With DFT (r2SCAN), we obtain for Br4 I2 Rb2 Ti1 [C2/m] a calculated bandgap of 1.44 eV.

Experimentally, NbNi3 (Pmmn) has a volume of 12.44 Å³/atom (diffraction). Calculations on NbNi3 [Fmmm] with DFT (r2SCAN) yield a mean atomic volume of 12.1 Å^3/atom.

Calculations on a neutral La vacancy in KLaFe2O6 [P4/mmm] (40-atom cell) with hybrid DFT (HSE06) (remark: doubtful) yield a net magnetic moment of the simulation cell (spin only) of 29.01 μ_B.

Calculations on Br_S (site 3 of 3) in ordered Hf0.5Zr0.5S1.5Te0.5 [P-3m1] (on 1 of 18 sublattice sites) with r2SCAN+D3(BJ) yield a DOS within ~0.4 eV of E_F of 0.272 states/eV per atom.